First-principles data

Crystal	Space group	Case	observed	Functional	Calculated band gap [eV]
Zr2C	P-3m1	on the lattice of Nb2C	-	HSE	0.00
ordered Sn<sub>0.5</sub>Ge<sub>0.5</sub>Si<sub>4</sub>C	Cm	-	-	HSE12s	0.00
InSiTe<sub>3</sub>	P-31m	-	-	HSE06+D3	1.04
K<sub>3</sub>Cs<sub>3</sub>Br<sub>2</sub>ClI<sub>3</sub>	Cm	-	-	GGA-PBEsol	3.82
Zn<sub>3</sub>BeS<sub>4</sub>	P-43m	-	-	r²SCAN	3.41
In<sub>3</sub>P<sub>2</sub>N	Imm2	-	-	HISS	0.64
PtPb<sub>3</sub>S<sub>7</sub>Te	R3m	-	-	LDA	0.20
AgK<sub>2</sub>SbO<sub>4</sub>	I-4	-	-	DSH	4.30
Ge<sub>3</sub>As<sub>4</sub>	Fd-3m	-	-	GGA-PBEsol	0.00
Pb<sub>3</sub>SnGe<sub>8</sub>	Cm	-	-	HSE	0.00
HgPb<sub>2</sub>STe<sub>2</sub>	Imm2	-	-	HSE	0.00
ScBa<sub>2</sub>O<sub>3</sub>	Immm	uniaxial strain ε = +0.75% along [001]	-	rev-vdW-DF2	0.00
Sc<sub>4</sub>P<sub>3</sub>Se	Pm-3m	-	-	HSE12s	0.00
yttrium sesquioxide (Y<sub>2</sub>O<sub>3</sub>)	Pbcn	at a pressure of 5 GPa	Y2O3 (cubic, Ia-3) at ambient pressure: band gap 5.6 eV	HSE	6.03
K<sub>2</sub>CsP	Fm-3m	-	-	HSEsol	1.81
NbTiCAs	P-6m2	-	-	rVV10	0.00
Al<sub>2</sub>BP<sub>3</sub>	I-4m2	[001]–[110] shear strain: +2.25%	-	HSE	1.67
CaNiF6	R-3	+1.5% uniaxial strain along [1-100]	-	DD-r2SCANH	6.72
Rh<sub>2</sub>Zn<sub>2</sub>InScO<sub>8</sub>	C2/m	-	-	HSEsol	2.55
WZn<sub>3</sub>N<sub>4</sub>	I-42m	-	WZn3N4 (Pmn21): band gap 4.0 eV (powder, diffuse reflectance)	HSE	3.29
ZnAg<sub>2</sub>SiO<sub>4</sub>	Pc	under biaxial strain of +3% in the (001) plane, other dimensions fixed	-	TASK	1.89
columbium carbide (NbC)	P-62m	-	NbC (Fm-3m): band gap 0 eV (a metal, no gap)	TM	0.00
ordered MoS<sub>0.5</sub>SeTe<sub>0.5</sub>	Pm	(001)-plane biaxial strain: -1%	-	rVV10	0.74
In<sub>3</sub>P<sub>2</sub>Sb	Imm2	-	-	HSE	0.60